Calculated properties

When Li$_{8}$CrO$_{6}$ (P6$_{3}$cm) is calculated with r²SCAN, the enthalpy of formation is -2.10 eV/atom.
We ran r²SCAN on RbGdF$_{4}$ (P4/mmm) and found that its enthalpy of formation is -3.92 eV/atom.
When CaRu$_{2}$Os$_{2}$B$_{4}$ (P-4) is calculated with PBE, the bulk modulus B$_{0}$ is 227 GPa.
We ran r²SCAN on Bi2Th3O7Se2 (P-3m1) and found that its magnetic moment per atom is 0.00 μ_B/atom.
When BaCa$_{3}$Si$_{2}$O$_{8}$ (P-3) is calculated with r²SCAN, the enthalpy of formation is -3.29 eV/atom.
When dolomite CaMg(CO$_{3}$)$_{2}$ is calculated with diffusion Monte Carlo on cohesion (with LDA's fixed nodes, against r2SCAN), the DMC correction to the cohesive energy is -0.08 eV/atom.
We ran rev-vdW-DF2 on YAlTe$_{3}$ (I-4m2) and found that its magnetic moment per atom is 0.00 μ_B/atom.
We ran r2SCAN+rVV10 on ZnIn$_{2}$S$_{4}$ (P3m1) and found that its density is 4.42 g/cm3, its energy above the convex hull of competing phases is 78 meV atom⁻¹ and its cohesive energy E$_{c}$ is 3.51 eV/atom. Measurements on ZnIn2S4 ((III)a layered polytype, R3m) find a density of 4.38 g/cm³.
We ran r²SCAN on Mn2CuH5 (Imm2) and found that its maximum on-site magnetic moment is 2.55 Bohr magnetons, its magnetic polarization J is 1.29 T, its Fermi-level spin polarization magnitude is 81 % and its E(lowest non-FM order) − E(FM) is 24 meV per magnetic atom.
When simmonsite Na$_{2}$LiAlF$_{6}$ is calculated with r2SCAN+rVV10, the volume is 10.1 Å3/atom. Measurements on it find a volume of 10.63 Å³/atom (293 K, diffraction).
We ran r2SCAN+U on BaCrSi4O10 (P4/ncc) and found that its volume is 14.4 Å3/atom. When BaCrSi4O10 (P4/ncc) is measured, the volume is 14.23 Å³/atom (diffraction).
We ran r2SCAN+U on PbCoCl$_{4}$ (I-42d) and found that its density is 4.02 g/cm3 and its energy above the convex hull of competing phases is 42 meV atom⁻¹.
We ran r2SCAN+U on SrNi$_{3}$O$_{6}$ (C2/m) and found that its density is 4.90 g/cm3 and its energy above the convex hull of competing phases is 20 meV atom⁻¹.
When PON (Pca21) is calculated with HSE06, the calculated VBM–CBM gap is 6.10 eV.
We ran r²SCAN on RuGaAl (P4/nmm) and found that its enthalpy of formation is -0.56 eV/atom.
When CaZn$_{2}$N$_{2}$ (P-3m1) is calculated with evGW0 from r2SCAN, the E$_{g}$^dir (evGW₀) is 2.05 eV. Experiment gives it a band gap of 1.9 eV (crystalline CaZn2N2, powder, 300 K, optical absorption).
When NiCuAl (P-3m1) is calculated with r²SCAN, the density is 7.04 g/cm3, the energy above the convex hull of competing phases is 71 meV atom⁻¹, the cohesive energy E$_{c}$ is 4.43 eV/atom and the N(E$_{F}$) is 0.39 per eV per atom.
When NiFeVO$_{5}$ (C2/c) is calculated with r2SCAN+U, the maximum altermagnetic spin splitting is 0.35 eV, the average AM spin splitting is 0.076 eV and the energy of the lowest non-altermagnetic order relative to the lowest altermagnetic order is 21.4 meV per magnetic atom.
When Lu2FeGa8 (P4/mmm) is calculated with r²SCAN, the enthalpy of formation is -0.41 eV/atom.
We ran HSEsol on K$_{3}$HgCd$_{2}$Sb$_{3}$ (P-62m) and found that its enthalpy of formation is -0.42 eV/atom.
When Ag2InGaTe4 (I-4) is calculated with HSE06, the calculated VBM–CBM gap is 1.08 eV. In the lab, AgGa0.5In0.5Te2 (alloy, I-42d) shows a band gap of 1.12 eV (film, 295 K, optical absorption edge).
We ran HSE06 on LiLuO$_{2}$ (Pnma) and found that its enthalpy of formation is -3.03 eV/atom.
We ran r2SCAN+U on Fe3CrO6 (C2/m) and found that its magnetic moment per atom is 0.20 μ_B/atom.
We ran r2SCANh on SrCu2O2 (I41/amd) and found that its volume is 14.6 Å3/atom.